{"compound": "CoCu2", "space_group": "P-3m1", "system": "on the lattice of PtCu2", "method": "PET-OMat-S (machine-learned potential)", "remark": "without LO-TO splitting", "maximum zone-center phonon frequency (no LO-TO splitting) [1/cm]": 198}
{"compound": "La5Pb3Br", "space_group": "P6_3/mcm", "system": "on the lattice of La5Pb3Cl", "method": "PET-OMat-S (machine-learned potential)", "remark": "without LO-TO splitting", "maximum zone-center phonon frequency (no LO-TO splitting) [1/cm]": 163}
{"compound": "Ge2SSe", "space_group": "R-3m", "system": "at 4 GPa", "method": "PET-OMAD-S (machine-learned potential)", "remark": "without LO-TO splitting", "maximum zone-center phonon frequency (no LO-TO splitting) [1/cm]": 201}
{"compound": "CdZnTe2", "space_group": "P-4m2", "system": "-0.5% uniaxial strain along [100]", "method": "bond-order (force field)", "remark": "without LO-TO splitting", "maximum zone-center phonon frequency (no LO-TO splitting) [1/cm]": 237}
{"compound": "WMo", "space_group": "Cmmm", "system": "+1% biaxial strain in the (100) plane", "method": "PET-OMat-S (machine-learned potential)", "remark": "without LO-TO splitting", "maximum zone-center phonon frequency (no LO-TO splitting) [1/cm]": 229}
{"compound": "CoAl3", "space_group": "Pm-3m", "method": "CHGNet 0.3.0 (machine-learned potential)", "remark": "without LO-TO splitting", "maximum zone-center phonon frequency (no LO-TO splitting) [1/cm]": 350}
{"compound": "gray elemental selenium", "measured": "highest zone-centre phonon 237 cm⁻¹ (trigonal, A1 mode, Raman scattering)", "method": "DFT-PBE", "remark": "without LO-TO splitting", "maximum zone-center phonon frequency (no LO-TO splitting) [1/cm]": 228}
{"compound": "VTi2ZrN4", "space_group": "P2/m", "method": "PET-OMat-S (machine-learned potential)", "remark": "without LO-TO splitting", "maximum zone-center phonon frequency (no LO-TO splitting) [1/cm]": 617}
{"compound": "Li2MgIn", "space_group": "Fm-3m", "method": "DFT-PBE", "remark": "without LO-TO splitting", "maximum zone-center phonon frequency (no LO-TO splitting) [1/cm]": 323}
{"compound": "WSSe", "space_group": "R3m", "system": "+0.75% biaxial strain in the (0001) plane", "measured": "WSSe (P3m1): highest zone-centre phonon 422 cm⁻¹ (film, 1 layer, 10 K, Raman)", "method": "SevenNet-l3i5+D3(BJ) (machine-learned potential)", "remark": "without LO-TO splitting", "maximum zone-center phonon frequency (no LO-TO splitting) [1/cm]": 400}
{"compound": "LiInCl4", "system": "2D sheet", "method": "SevenNet-l3i5 (machine-learned potential)", "remark": "without LO-TO splitting", "maximum zone-center phonon frequency (no LO-TO splitting) [1/cm]": 313}
{"compound": "SnGeSTe", "space_group": "R3m", "system": "-3.6% biaxial strain in the (0001) plane, other dimensions held", "method": "rev-vdW-DF2", "remark": "without LO-TO splitting", "maximum zone-center phonon frequency (no LO-TO splitting) [1/cm]": 209}
{"compound": "WZ gallium(III) arsenide", "system": "on the lattice of AlAs", "measured": "GaAs (P63mc): highest zone-centre phonon 267 cm⁻¹ (nanostructure, Raman scattering at room temperature)", "method": "PBEsol+D3(BJ)", "remark": "without LO-TO splitting", "maximum zone-center phonon frequency (no LO-TO splitting) [1/cm]": 274}
{"compound": "CdZnO2", "space_group": "P-4m2", "method": "DFT (LDA)", "remark": "without LO-TO splitting", "maximum zone-center phonon frequency (no LO-TO splitting) [1/cm]": 525}
{"compound": "AlIn2GaO6", "space_group": "R3", "system": "on the lattice of ScIn2GaO6", "method": "MACE-MPA-0 (machine-learned potential)", "remark": "without LO-TO splitting", "maximum zone-center phonon frequency (no LO-TO splitting) [1/cm]": 557}
{"compound": "ZnGeSi2O7", "space_group": "C2", "method": "DFT-PBEsol", "remark": "without LO-TO splitting", "maximum zone-center phonon frequency (no LO-TO splitting) [1/cm]": 1044}